Simulation summary

SrCu6F8 (space group R-3, #148), (0001) biaxial strain, ε_∥ = +2.25%, ε_⊥ = 0 / HSE06 / calculated energy band gap: 1.87 eV
MgGeSbAs (space group P1, #1) / OFR2 / calculated energy band gap: 0.00 eV
ScHfAu4 (space group C2/m), +4.5% shear strain between [001] and [010] / r2SCAN / mean NN distance: 2.836 Å / d_min(Hf–first shell): 2.831 Å / maximum first-shell bond length around hafnium: 2.923 Å
SrNiF6 (space group R-3, #148) / M06-SX (remark: doubtful) / directional harmonic mean hole mass ⟨1/m_h*⟩⁻¹: 6.598 m_0
La4CuO7 (space group C2/m, #12), uniaxial strain ε = -0.8% along [100] / PBEsol / volume per atom: 14.7 Å^3/atom
Cu2NiSn (space group R3m, #160), under an applied pressure of 5 GPa / r2SCAN / volume per atom: 13.1 Å^3/atom; vs experiment: Cu2NiSn (Fm-3m) at ambient pressure: volume = 13.26 Å³/atom (diffraction)
ZrIrCo4 (space group F-43m, #216), [001] axis strained by +1.5%, remaining dimensions unchanged / r2SCAN / DOS near E_F (about ±0.2 eV): 0.846 states/eV per atom / degree of spin polarisation around E_F: -44.51 % / maximum spin magnetic moment on a single atom: 1.883 μ_B / M_orb for the most magnetic atomic species: 0.070 μ_B / E_strain: 2.991 meV per atom / uniaxial stress σ (positive in tension): 4.540 GPa
CrPt4Ni3 (space group I4/mmm, #139) / HISS / DOS near E_F (about ±0.2 eV): 0.303 states/eV per atom / degree of spin polarisation around E_F: -41.91 % / maximum spin magnetic moment on a single atom: 3.114 μ_B
ordered Ba0.75Sr0.25Mg (space group P4/mmm, #123), [001] axis strained by +3%, remaining dimensions unchanged / SevenNet-l3i5 (machine-learned potential) / E_strain: 2.038 meV per atom / uniaxial stress σ (positive in tension): 0.482 GPa
Pt8Cu (space group I4/mmm, #139) / BLYP / volume per atom: 16.3 Å^3/atom
KVSe2O8 (space group C2/m, #12) / SCAN / maximum spin magnetic moment on a single atom: 1.804 μ_B
In2Al5P6As (space group R3m, #160), (11-20) plane strained biaxially by -0.75% / PBEsol / volume per atom: 21.9 Å^3/atom
Al3PAs2 (space group I-4m2, #119) / GFN1-xTB (tight binding) (remark: without LO-TO splitting) / ω_max(Γ): 401 cm⁻¹
MoAs2 (space group Cmc2_1, #36), (001) plane strained biaxially by +2% / PBEsol / volume per atom: 17.1 Å^3/atom; vs experiment: unstrained MoAs2 (C2): volume = 16.77 Å³/atom (diffraction)
ZnGa2S4 (space group P-3m1, #164), under an applied pressure of 4 GPa / rev-vdW-DF2 / CBM effective mass: 0.20 m_0
Hf4TiBN4 (space group I4/m, #87) / MACE-MPA-0 (machine-learned potential) / bulk elastic modulus: 263 GPa